- In<sub>5</sub>AlSb<sub>6</sub> (Cm, monoclinic): PET-OMat-S (machine-learned potential) (remark: without LO-TO splitting) ω<sub>max</sub>(Γ) 277 1/cm
- AgCuAl<sub>2</sub>S<sub>4</sub> (I-4, tetragonal), on the lattice of AgCuGa2S4: HSE03 theoretical electronic band gap 2.60 eV
- B2 RuAl, -0.75% biaxial strain in the (111) plane: AM05 theoretical electronic band gap 0.00 eV; vs experimental value: unstrained RuAl (Pm-3m): band gap = 0 eV (metallic, no gap)
- Mg2STe (P4/mmm), at 4 GPa: HSE06@PBE theoretical minimum direct energy gap 2.128 eV
- CaMnSnO4 (Imma), +1% uniaxial strain along [100]: GGA-PBE volume 14.1 Å^3/atom
- Ag<sub>3</sub>PO<sub>4</sub> (C2/c, monoclinic), on the lattice of Ag3VO4: GGA-PBE avg. NN distance r<sub>NN</sub> 1.820 Å, P-site bond length averaged over the 4 nearest neighbours 1.571 Å
- Al<sub>5</sub>GaN<sub>6</sub> (P31m, trigonal): GGA-PBE (remark: without LO-TO splitting) ω<sub>max</sub>(Γ) 706 1/cm
- Zn<sub>2</sub>NBr, freestanding sheet, +2% biaxial strain in its plane: PBEsol+SOC ionization potential 4.55 eV